Calculated properties

| Crystal | Space group | Method | Remark | Result | experimental value |
|---|---|---|---|---|---|
| SrFe2Se4 | I-4 | r2SCAN | - | maximum local moment m_max 3.49 μ_B; spontaneous magnetization 0.00 T; energy gain of the FM state over the most stable alternative spin configuration -345 meV per magnetic atom | - |
| NaCuV2O6 | Immm | r2SCAN | - | maximum local moment m_max 0.49 μ_B; spontaneous magnetization 0.00 T; absolute value of the spin polarization at EF 97 % | - |
| OsVF6 | R-3 | r²SCAN+U | - | maximum local moment m_max 2.01 μ_B; spontaneous magnetization 0.11 T; absolute value of the spin polarization at EF 100 % | - |
| FeRuF6 | P-1 | r²SCAN+rVV10 | - | maximum local moment m_max 3.95 μ_B; spontaneous magnetization 0.00 T; energy gain of the FM state over the most stable alternative spin configuration -125 meV per magnetic atom | - |
| double perovskite Ca2CrWO6 | - | r²SCAN+U+rVV10 | - | maximum local moment m_max 2.35 μ_B; spontaneous magnetization 0.00 T; energy gain of the FM state over the most stable alternative spin configuration -34 meV per magnetic atom | - |
| Pr2Ga | P63/mmc | r2SCAN | 4f moments left out; the magnetic order is undecided | maximum local moment m_max 0.28 μ_B; spontaneous magnetization 0.10 T; absolute value of the spin polarization at EF 46 %; energy gain of the FM state over the most stable alternative spin configuration 1 meV per magnetic atom | - |
| CaCoRh2B2 | Cmmm | r2SCAN | - | maximum local moment m_max 0.58 μ_B; spontaneous magnetization 0.00 T; absolute value of the spin polarization at EF 0.0 %; energy gain of the FM state over the most stable alternative spin configuration -7 meV per magnetic atom | - |
| Sr2MnVO6 | Fm-3m | r2SCAN | - | maximum local moment m_max 2.22 μ_B; spontaneous magnetization 0.21 T; absolute value of the spin polarization at EF 97 %; energy gain of the FM state over the most stable alternative spin configuration 54 meV per magnetic atom | - |
| pyrochlore Lu2V2O7 | Fd-3m | r2SCAN | - | maximum local moment m_max 0.83 μ_B; spontaneous magnetization 0.19 T; absolute value of the spin polarization at EF 100 %; energy gain of the FM state over the most stable alternative spin configuration 9 meV per magnetic atom | ordered moment 0.97 μB (powder, for V, 5 K, SQUID saturation moment per V), net moment 0.176 μB/atom (at 5 K, by magnetisation measurements, on a polycrystal) |
| KMnCl3 | P4/mbm | r²SCAN+U | - | maximum local moment m_max 4.47 μ_B; spontaneous magnetization 0.00 T; energy gain of the FM state over the most stable alternative spin configuration -35 meV per magnetic atom | KMnCl3 (α, Pnma): ordered moment 4.6 μB (for Mn) |
| tau-Co20Al3B6 | - | r2SCAN | the magnetic order is undecided | maximum local moment m_max 1.51 μ_B; spontaneous magnetization 0.96 T; absolute value of the spin polarization at EF 41 % | ordered moment 0.6 μB (for Co, thermomagnetic measurement), saturation moment per atom 0.462 μB (tau (Cr23C6 type), per Co atom, extrapolated to 0 K and infinite field) |
| Gd2Ir3Pt | R-3m | r2SCAN | - | maximum local moment m_max 7.12 μ_B; spontaneous magnetization 1.51 T; absolute value of the spin polarization at EF 10 %; energy gain of the FM state over the most stable alternative spin configuration 15 meV per magnetic atom | - |